First-principles data

When hexagonal Sr₂PdGa₃(112̄0) [P6̄m2] (slab thickness = 8.7 Å) is calculated with HSE06 hybrid DFT, the density of states within about 0.2 eV of the Fermi level is 0.455 states/eV per atom.
When Au substituting for Al (next to 6 Al and 6 Co) in Co2Al5 [P63/mmc] (1 in 20) is calculated with r2SCAN meta-GGA (remark: doubtful: the average over energy may be far from the value at the Fermi level itself, and can even change the other way), the density of states within about 0.4 eV of the Fermi level is 0.337 states/eV per atom.
We ran DFT (PBEsol) on a neutral Ti vacancy (V_Ti) in trigonal ZrTiNb₂N₄ [P3m1] (32-atom host supercell) and found that its density of states within about 0.4 eV of the Fermi level is 0.337 states/eV per atom.
We ran HSE06 hybrid DFT on an Al dopant on a Fe site (Al_Fe) in trigonal Ba₃CaFe₂O₉ [P3̄m1] (1 out of 4) and found that its largest spin moment on one atom is 2.827 μB.
In the lab, Sn2Bi3InSe8 (C2/m) shows a = 13.557, b = 4.13, c = 15.252 Å (single crystal, single-crystal X-ray diffraction, on the paper's own axes). When monoclinic Sn₂Bi₃InSe₈ [C2/m] is calculated with HSE06 hybrid DFT, the lattice constant a is 13.79 Å, the lattice constant b is 4.119 Å, the lattice constant c is 15.64 Å and the β of the conventional cell is 113.5 °.
We ran r2SCAN+rVV10 on a neutral Ca vacancy (V_Ca) in rhombohedral Ca₂Ir₃Si [R3̄m] (24-atom host supercell) and found that its density of states within about 0.4 eV of the Fermi level is 0.697 states/eV per atom.
We ran DFT (PBEsol) on tetragonal MoIr₂Co(1 0 0) [I4/mmm] (slab thickness = 3.8 Å) and found that its surface energy is 3.34 J/m².
When VWRu6 [P-6m2] is calculated with HSEsol, the density of states within about 0.4 eV of the Fermi level is 0.958 states/eV per atom.
We ran DFT-LDA on a Cl dopant on a S site (Cl_S) (site 2 of 3) in rhombohedral Cd₄S₃Te [R3m] (1 out of 12) and found that its calculated gap between filled and empty levels is 0.000 eV.
We ran r2SCAN meta-GGA on tetragonal V₅Mo₄Rh(1 1 0) [P4/mmm] (slab thickness = 8.6 Å) and found that its work function is 4.68 eV.
When a neutral W vacancy (V_W) in hexagonal WTiMo₂Te₈ [P6̄m2] (48-atom host supercell) is calculated with r2SCAN+rVV10, the density of states within about 0.4 eV of the Fermi level is 0.350 states/eV per atom.
We ran PBEsol+SOC on an In dopant on an Al site (In_Al) (site 1 of 3) in rhombohedral Pt₂NiAl₃ [R3m] (1 out of 12) and found that its substitution energy is 1.15 eV.
We ran PET-OMat-S (machine-learned potential) on VPd [P4/nmm] and found that its shear modulus (Hill average) is 27.17 GPa, its Young's modulus (Hill average) is 77.59 GPa, its elastic constant C11 is 203.5 GPa, its elastic constant C12 is 197.2 GPa, its elastic constant C13 is 155.2 GPa and its elastic constant C33 is 202.0 GPa.
When a Cd dopant on a Pd site (Cd_Pd) in orthorhombic NbPd₂ [Immm] (1 out of 18) is calculated with r2SCAN meta-GGA, the density of states within about 0.4 eV of the Fermi level is 0.574 states/eV per atom.
We ran PBEsol+DMFT on tetragonal Ti₅Mn₄Co(1 1 0) [P4/mmm] (slab thickness = 4.2 Å) and found that its largest lasting moment of a d shell in the paramagnet is 2.140 μB, its largest instantaneous moment of a d shell is 2.830 μB and its mass enhancement of the quasiparticles is 2.838.
When hexagonal Ti₄AlCN₂ [P6₃/mmc] is calculated with DFT (PBEsol), the density of states within about 0.4 eV of the Fermi level is 0.412 states/eV per atom, the shear modulus (Hill average) is 149.2 GPa, the Young's modulus (Hill average) is 359.5 GPa, the elastic constant C11 is 406.9 GPa, the elastic constant C12 is 87.49 GPa and the elastic constant C13 is 118.7 GPa.
When a slab cut parallel to the (100) plane of PdNi₄ (t_film ≈ 7 Å, surface ∥ parent {211}_cubic) is calculated with r2SCAN meta-GGA, the work function is 4.63 eV.
When hexagonal ZrPtGe(112̄0) [P6₃mc] (slab thickness = 6.4 Å) is calculated with r2SCAN meta-GGA, the mean distance to the nearest neighbour is 2.590 Å, the distance between the film's outermost nuclei is 4.861 Å and the shortest distance between two atoms is 2.523 Å.
When the (100) surface of Ti2Ir [I4/mmm] (7.6 Å film) is calculated with DFT-LDA (remark: doubtful: it includes the strain energy of another functional's geometry), the surface energy is 3.30 J/m².
We ran vdW-DF3-opt2 on a P dopant on a S site (P_S) (6-fold site) in monoclinic AgBi₂S₃F [P2₁/m] (1 out of 12) and found that its substitution energy is 1.58 eV.
We ran HISS on the (100) surface of Pd3Au2AgSn6 [C2/m] (19.8 Å film) and found that its calculated band gap is 0.00 eV.
When orthorhombic CsCuZrSe₃ [Cmcm] is calculated with DFT (PBEsol), the calculated gap between filled and empty levels is 0.179 eV.
When a Cu dopant on an Ir site (Cu_Ir) in hexagonal IrSb [P6₃/mmc] (1 out of 24) is calculated with HSE06 hybrid DFT, the density of states within about 0.4 eV of the Fermi level is 0.356 states/eV per atom.
We ran optB88-vdW on the (110) surface of RuRh2Pd [P4/mmm] (3.8 Å film) and found that its density of states within about 0.2 eV of the Fermi level is 2.048 states/eV per atom.